Calculated properties

Ta₃SbO₁₀ (No. 99), P = 9 GPa / GGA-PBEsol / cell volume per atom 17.6 Å³ per atom
Ti₅Fe₄Sb₄ (No. 160) / GGA-PBE / cell volume per atom 16.7 Å³ per atom
hexagonal diamond silicon (No. 194), under biaxial strain of -1% in the (101̄0) plane / spline MEAM (force field) / cell volume per atom 19.8 Å³ per atom [experiment: unstrained Si (Fd-3m): volume = 20.02 Å³/atom (diffraction)]
platinum silicide (No. 221) / GGA-PBE / cell volume per atom 14.6 Å³ per atom [experiment: PtSi (Pnma): volume = 14.95 Å³/atom (diffraction)]
ζ-niobium pentoxide / GGA-PBE / cell volume per atom 12.4 Å³ per atom [experiment: volume = 11.91 Å³/atom (diffraction)]
Hf₂ZrTiO₈ (No. 12), under biaxial strain of -0.75% in the (001) plane / GGA-PBE / cell volume per atom 12.2 Å³ per atom
YZrTaV (Pmm2) / GGA-PBEsol / cell volume per atom 20.1 Å³ per atom
ZrPtSe4 (P2/m) / PBE+D3(BJ) / cell volume per atom 22.1 Å³ per atom
β-strontium disilicide (No. 141), uniaxial [001] strain of +1.2% / CHGNet 0.3.0 (machine-learned potential) / cell volume per atom 23.3 Å³ per atom [experiment: unstrained SrSi2 (I41/amd): volume = 22.63 Å³/atom (diffraction)]
awaruite (Ni₃Fe) / WC / cell volume per atom 10.6 Å³ per atom [experiment: volume = 11.14 Å³/atom (diffraction)]
BaSrTiZrO6 (F-43m) / SevenNet-l3i5 (machine-learned potential) / cell volume per atom 13.8 Å³ per atom
lead metaantimonate (No. 162), under biaxial strain of +0.5% in the (112̄0) plane / GGA-PBE / cell volume per atom 15.3 Å³ per atom [experiment: unstrained PbSb2O6 (P-31m): volume = 14.49 Å³/atom (diffraction)]
L12 NbCo3 (Pm-3m) / RPBE / cell volume per atom 12.3 Å³ per atom
NiCu (P-6m2) / EAM (force field) / cell volume per atom 11.5 Å³ per atom
Ge₄SSe₃ (No. 123) / DFT-LDA / cell volume per atom 20.3 Å³ per atom
In6Ga2Te7S (Amm2), -2% uniaxial strain along [100] / GGA-PBE / cell volume per atom 31.4 Å³ per atom
2H-tungsten diselenide (No. 194) / r2SCAN+rVV10 / cell volume per atom 20.8 Å³ per atom [experiment: volume = 20.15 Å³/atom (diffraction)]
Sr₂ZrHfO₆ (No. 25) / SevenNet-l3i5 (machine-learned potential) / cell volume per atom 14.6 Å³ per atom
LaMnPS (P4/nmm) / MACE-MPA-0 (machine-learned potential) (remark: doubtful: it relaxed to a cell whose proportions differ from the given one's by over 8%) / cell volume per atom 18.5 Å³ per atom
FeAsS (P21/c), -3% biaxial strain in the (100) plane / PET-OMat-S (machine-learned potential) / cell volume per atom 13.8 Å³ per atom [experiment: unstrained FeAsS (P21/c): volume = 14.62 Å³/atom (diffraction)]
calcium peroxide (No. 139) / vdW-DF-cx / cell volume per atom 12.1 Å³ per atom
TiSi2O6 (C2), +1% biaxial strain in the (100) plane / rigid-ion Morse (force field) / cell volume per atom 14.6 Å³ per atom
Pb₄SSeTe₂ (No. 25) / PET-MAD-S 1.6 (machine-learned potential) / cell volume per atom 31.7 Å³ per atom
CoNiGeSi (No. 99), under biaxial strain of -3% in the (100) plane / PET-OMat-S (machine-learned potential) / cell volume per atom 12.1 Å³ per atom